First-principles data

* As2SeS2 [C2/c, #15]: r2SCAN+rVV10 volume 25.9 Å³ per atom
* BaSrSn [F-43m, #216]: r²SCAN volume 46.5 Å³ per atom
* LuPtN [F-43m]: r2SCAN+rVV10 volume 14.8 Å³ per atom
* NaMgBr2Cl [Pnma]: r²SCAN volume 24.5 Å³ per atom
* ZnPt2O5 [Pmn2_1, #31]: PBEsol volume 10.8 Å³ per atom
* LiMgTi2NbC2O3 [R3m, #160]: r²SCAN volume 10.0 Å³ per atom
* SiO2 [P2_1, #4]: r²SCAN volume 13.0 Å³ per atom [experiment: SiO2 (P3121): volume 12.58 Å³/atom (diffraction)]
* Mg2OSe [Pmmn]: r²SCAN volume 15.1 Å³ per atom
* Hf2AlN MAX phase [P63/mmc]: r²SCAN volume 15.6 Å³ per atom
* Sc2O [Fd-3m, #227]: r²SCAN volume 15.5 Å³ per atom
* Co2Ni6Zn [Immm, #71]: r²SCAN volume 10.8 Å³ per atom
* YScH [P63/mmc]: r²SCAN volume 20.2 Å³ per atom
* beta-As2Te3: HSE06+D3 volume 25.9 Å³ per atom [experiment: As2Te3 (C2/m): volume 28.45 Å³/atom (diffraction)]
* GeSb3O6 [P2_1, #4]: r2SCAN+rVV10 volume 16.0 Å³ per atom
* Ag3Br [I4/mmm, #139]: rev-vdW-DF2 volume 21.8 Å³ per atom
* CsLiSi2Te3 [R3c, #161]: r²SCAN volume 35.8 Å³ per atom
* CaIrO3-type Fe2O3: r2SCAN+U volume 9.6 Å³ per atom [experiment: Fe2O3 (R-3c): volume 10.06 Å³/atom (diffraction)]
* Ga7Hf8N8S2Cl4 [P-3]: r2SCAN+rVV10 volume 17.0 Å³ per atom
* Cs2Cr3Te4 [C2/c]: r²SCAN volume 36.7 Å³ per atom
* Pt2Ga2Al [P3m1]: r²SCAN volume 16.2 Å³ per atom
* Pb3AsF3 [P3m1, #156]: rev-vdW-DF2 volume 22.7 Å³ per atom
* MgTi2TaN4 [P4/mmm, #123]: r²SCAN volume 9.8 Å³ per atom
* KNi2Ir3S8 [C2/m, #12]: LDA volume 16.9 Å³ per atom
* ScTi2Os3 [P4/mmm, #123]: PBEsol volume 14.9 Å³ per atom